Calculated properties

Task: estimate the vdW-DF-cx result for MnNiS2 [Fd-3m] (remark: doubtful: it includes the strain energy of another functional's geometry).
Answer: enthalpy of formation -0.44 eV per atom

Q: What does PBE+D3(BJ) give for Sb2Te3 [R-3m]?
A: The average volume per atom is 31.2 Å^3/atom.
Experiment gives it a volume of 31.24 Å³/atom (diffraction).

Task: estimate the rigid-ion Morse (force field) result for SnSi<sub>2</sub>O<sub>6</sub> [C2, #5] (-1.5% strain applied along the [100] axis) (remark: without LO-TO splitting).
Answer: highest Γ-point phonon frequency 1010 cm^-1

Q: What does LDA give for FeCoNi [P3m1, #156]?
A: The density of states N(E) averaged over approximately E<sub>F</sub> ± 0.2 eV is 1.279 states/eV per atom, the Fermi-surface average of v<sub>F</sub> is 2.441 10⁵ m/s, the spin polarization near the Fermi level is -57.06 % and the largest local spin magnetic moment μ<sub>spin</sub> is 2.276 μ_B.

Task: estimate the MACE-MPA-0+D3(BJ) (machine-learned potential) result for ZrSiS [P4/nmm] (-1.2% biaxial strain in the (001) plane).
Answer: strain energy 5.461 meV atom⁻¹ and mean biaxial stress (tension positive) -4.513 GPa

Task: estimate the PBE result for Ag<sub>3</sub>Cu<sub>3</sub>In<sub>2</sub> [Pmm2, #25].
Answer: density of states N(E) averaged over approximately E<sub>F</sub> ± 0.2 eV 0.337 states/eV per atom

Task: estimate the r2SCAN result for K<sub>4</sub>ZnP<sub>2</sub> [R-3m, #166].
Answer: ε<sub>s</sub> 7.8

Q: What does PBE give for SnGeSi6O16 [C2] (-2% biaxial strain in the (010) plane)?
A: The hole effective mass m<sub>h</sub>* harmonically averaged over directions is 3.247 m_e.

Task: estimate the SevenNet-0 (machine-learned potential) result for Cs6O2BrI [P4/mmm].
Answer: average volume per atom 40.7 Å^3/atom

Task: estimate the r2SCAN result for SnCaHf<sub>2</sub>O<sub>6</sub> [Amm2, #38].
Answer: hole effective mass m<sub>h</sub>* harmonically averaged over directions 1.642 m_e

Q: What does PBEsol give for Li3N [P6/mmm] (+2% biaxial strain in the (0001) plane) (remark: doubtful)?
A: The one-third of the trace of the high-frequency dielectric tensor is 5.939 and the directionally averaged long-wavelength refractive index is 2.437.
In experiments on unstrained Li3N (P6/mmm), the refractive index is 2.12 (at 589 nm).

Q: What does PBEsol give for LiMgAs [P4/nmm, #129] (cell parameters taken from LiMgSb)?
A: The mean nearest-neighbour (NN) spacing is 2.747 Å and the average nearest-neighbor distance at the 9-coordinate As site is 2.909 Å.

Q: What does PBE+D3(BJ) give for indium monotelluride [R3m, #160]?
A: The crystal density is 5.721 g/cm3, the mean nearest-neighbour (NN) spacing is 2.825 Å, the cell parameter a is 4.324 Å, the unit-cell parameter c is 26.07 Å and the d<sub>min</sub>(In–any atom) is 2.789 Å.
Experimentally, InTe (tetragonal, I4/mcm) has a density of 6.29 g/cm³.

Q: What does MACE-MPA-0 (machine-learned potential) give for TaNb2N3 [P-6m2] (+2% uniaxial strain along [11-20], other dimensions held)?
A: The strain energy is 8.770 meV atom⁻¹ and the uniaxial stress (tension positive) is 12.66 GPa.

Task: estimate the PBEsol result for SrMgSe<sub>2</sub> [R-3m, #166] (-0.75% (0001) biaxial strain).
Answer: average volume per atom 24.5 Å^3/atom

Q: What does r2SCAN give for YBiAl<sub>2</sub>O<sub>6</sub> [R32, #155]?
A: The average volume per atom is 10.4 Å^3/atom.

Q: What does PBEsol give for Fe<sub>2</sub>PI [R-3m, #166]?
A: The enthalpy of formation is -0.11 eV per atom.

Q: What does PBEsol give for CaMn<sub>4</sub>O<sub>8</sub> [R-3m, #166]?
A: The density of states N(E) averaged over approximately E<sub>F</sub> ± 0.4 eV is 0.389 states/eV per atom, the spin polarization near the Fermi level is -99.10 % and the largest local spin magnetic moment μ<sub>spin</sub> is 2.398 μ_B.

Task: estimate the PBE result for cadmium telluride (+0.5% strain applied along the [111] axis).
Answer: strain energy 0.139 meV atom⁻¹ and uniaxial stress (tension positive) 0.240 GPa

Task: estimate the PBEsol result for Sb2RuAlO6 [C2/m] (at 6 GPa) (remark: doubtful).
Answer: largest local spin magnetic moment μ<sub>spin</sub> 0.406 μ_B

Q: What does PBEsol give for CuTiN<sub>2</sub> [P6<sub>3</sub>/mmc, #194]?
A: The average volume per atom is 9.4 Å^3/atom.

Q: What does PBEsol give for BaSrZrSnO<sub>6</sub> [F-43m, #216] (+3% strain applied along the [001] axis)?
A: The crystal density is 6.192 g/cm3, the mean nearest-neighbour (NN) spacing is 2.228 Å, the minimum first-shell distance around Zr is 2.057 Å, the longest Zr–X distance (X = first-shell neighbor) is 2.124 Å and the avg. transverse strain ε<sub>T</sub> is -0.623 %.

Q: What does r2SCAN+SOC give for gallium bismuthide [Pm-3m, #221]?
A: The calculated energy band gap is 0.00 eV.

Task: estimate the PET-OMat-S (machine-learned potential) result for ZrNb<sub>4</sub>TaN<sub>6</sub> [P3m1, #156].
Answer: average volume per atom 11.2 Å^3/atom

Q: What does GW (G₀W₀@PBE) give for hexagonal cadmium sulfide?
A: The calculated min. direct gap is 1.879 eV.
Measurements on it find a band gap of 2.42 eV (wurtzite, at Γ).

Q: What does PBE+D3(BJ) give for BiSbS<sub>3</sub> [Cm, #8]?
A: The m<sub>e</sub>* is 0.20 m_e.

Q: What does PET-OMat-S (machine-learned potential) give for GaB<sub>2</sub>Al<sub>3</sub>P<sub>6</sub> [P31m, #157]?
A: The bulk elastic modulus is 96 GPa.

Task: estimate the PBE result for V<sub>6</sub>CoNi<sub>6</sub> [R-3m, #166].
Answer: largest local spin magnetic moment μ<sub>spin</sub> 0.940 μ_B

Task: estimate the PBEsol result for GaAlB2N4 [Cm] (-1.2% biaxial strain in the (001) plane).
Answer: cell parameter a 10.38 Å, cell length b 2.793 Å, unit-cell parameter c 5.023 Å, crystal density 4.459 g/cm3, mean nearest-neighbour (NN) spacing 1.658 Å and minimum first-shell distance around N 1.519 Å

Q: What does PW91 give for HfZr<sub>3</sub>O<sub>8</sub> [P-4m2, #115] ((001)-plane biaxial strain: +1.6%, cell clamped out of plane) (remark: doubtful)?
A: The hole effective mass m<sub>h</sub>* harmonically averaged over directions is 1.450 m_e.

Q: What does PET-OMat-S (machine-learned potential) give for In<sub>2</sub>SbCl [Pmn2<sub>1</sub>, #31] (+1% strain applied along the [010] axis)?
A: The average volume per atom is 31.4 Å^3/atom.

Task: estimate the PBEsol+D3(BJ) result for silica [C2/c, #15] (remark: doubtful).
Answer: hole effective mass m<sub>h</sub>* harmonically averaged over directions 2.369 m_e